When InGa2AlO6 (space group Cm) is calculated with MACE-MPA-0 (machine-learned potential), the cell volume per atom is 11.6 A^3/atom.
Experiment gives Au2S (Pn-3m) a volume of 21.09 Å³/atom (diffraction). When Au$_2$S (space group Pn$\bar{3}$m) is calculated with PET-MAD-S 1.6 (machine-learned potential), the cell volume per atom is 24.8 A^3/atom.
We ran WC on TaNbMo$_2$C$_2$ (space group P3m1) and found that its cell volume per atom is 13.0 A^3/atom.
Experiment gives unstrained CaF2 (Fm-3m) a volume of 13.59 Å³/atom (diffraction). We ran DFT-PBEsol on CaF$_2$ (space group Pnma) (-1% uniaxial strain along [010]) and found that its cell volume per atom is 12.2 A^3/atom.
We ran DFT-PBE on CsOs2S6 (space group Fd-3m) and found that its cell volume per atom is 25.0 A^3/atom.
We ran GFN1-xTB (tight binding) on ordered Si$_{0.5}$Ge$_{0.5}$ (space group Imm2) and found that its cell volume per atom is 23.2 A^3/atom.
We ran DFT-PBEsol on AuCu2In3 (space group P-3m1) and found that its cell volume per atom is 19.4 A^3/atom.
Measurements on unstrained CuF2 (P21/c) find a volume of 11.45 Å³/atom (diffraction). When CuF$_2$ (space group Pbca) (+1% uniaxial strain along [100]) is calculated with r2SCAN+rVV10, the cell volume per atom is 10.7 A^3/atom.
We ran DFT-PBEsol on LiDySe2 (space group R-3m) and found that its cell volume per atom is 22.2 A^3/atom.
In the lab, Si (Fd-3m) shows a volume of 20.02 Å³/atom (diffraction). We ran PET-OMAD-S (machine-learned potential) on Si-XII and found that its cell volume per atom is 17.6 A^3/atom.
We ran DFT-PBEsol on LaInV$_2$O$_8$ (space group I$\bar{4}$m2) and found that its cell volume per atom is 13.6 A^3/atom.
We ran AM05 on NaTiNBr (space group R3m) and found that its cell volume per atom is 16.0 A^3/atom.
When PdCuNiSn (space group F$\bar{4}$3m) (at 5 GPa) is calculated with DFT-PBE, the cell volume per atom is 14.4 A^3/atom.
When ordered Ge$_{0.75}$Si$_{0.25}$ (space group C2/m) (+3% uniaxial strain along [001]) is calculated with DFT (LDA), the cell volume per atom is 21.9 A^3/atom.
We ran MACE-MPA-0 (machine-learned potential) on CsCl-type PdIn and found that its cell volume per atom is 17.8 A^3/atom.
When BSbO4 (space group P6422) is calculated with revTPSS, the cell volume per atom is 14.8 A^3/atom.
We ran DFT-PBEsol on IrPtSi$_4$ (space group R$\bar{3}$m) (at 2 GPa) and found that its cell volume per atom is 15.4 A^3/atom.
When Cd$_3$PSb (space group Pmm2) (-1% biaxial strain in the (001) plane) is calculated with DFT-PBEsol, the cell volume per atom is 26.0 A^3/atom.
Experiment gives CoSi2 (Fm-3m) a volume of 12.87 Å³/atom (diffraction). When fluorite-type CoSi$_2$ is calculated with GFN1-xTB (tight binding), the cell volume per atom is 13.7 A^3/atom.
In the lab, Sn (I4/mmm) shows a volume of 29.51 Å³/atom (diffraction). We ran DFT-PBEsol on bct Sn (space group I4/mmm) and found that its cell volume per atom is 26.2 A^3/atom.
We ran DFT-PBE on CdZn$_2$O$_3$ (space group I$\bar{4}$m2) and found that its cell volume per atom is 13.8 A^3/atom.
When Mn3AuZn4 (space group Cmmm) is calculated with WC, the cell volume per atom is 13.6 A^3/atom.
We ran PET-MAD-S 1.6 (machine-learned potential) on Zn4SeTe3 (space group R3m) (+1.5% uniaxial strain along [0001]) and found that its cell volume per atom is 27.3 A^3/atom.
We ran DFT-PBEsol on Zn$_3$Al$_2$Ge$_3$N$_8$ (space group Cmm2) (at 2.5 GPa) and found that its cell volume per atom is 11.1 A^3/atom.